Calculated properties

Compound & Symmetry & Case & Method & Theoretical bandgap energy [eV] & lab value \\
\hline
VRu3 & P63/mmc & (10-10) surface, 14.0 Å film & HSE06 & 0.00 & - \\
Mg2AgGaS4 & I-42m & (100) surface, 5.7 Å film & HSE06 & 2.74 & - \\
Au$_{2}$Zn$_{3}$ & P$\bar{3}$m1 & - & PBEsol+D3(BJ) & 0.00 & - \\
In3GaTe3Se & - & sheet & HSE06 & 1.68 & - \\
rock-salt CaO & Fm-3m & - & HSE06 & 5.31 & band gap = 7.0 eV \\
Nb$_{2}$Si$_{2}$Ta & P4/mbm & - & HSE12 & 0.00 & - \\
CoSi$_{2}$Y$_{2}$ & C2/m & (010) face, film 8.2 angstroms in thickness & r²SCAN & 0.00 & - \\
yttrium(III) telluride & Fddd & - & HISS & 1.55 & - \\
Au$_{3}$Si$_{2}$Sr & C2/m & (100) face, film 21.9 angstroms in thickness & r2SCAN+D3(BJ)-ATM+SOC & 0.00 & - \\
Mg$_{2}$RhSr & R3m & (11$\bar{2}$0) face, film 11.5 angstroms in thickness & HISS & 0.00 & - \\
Sc2InN3 & P4/nmm & (100) surface, 9.6 Å film & HSE06 & 0.78 & - \\
MnFe2Ni3 & Amm2 & - & HISS & 0.00 & - \\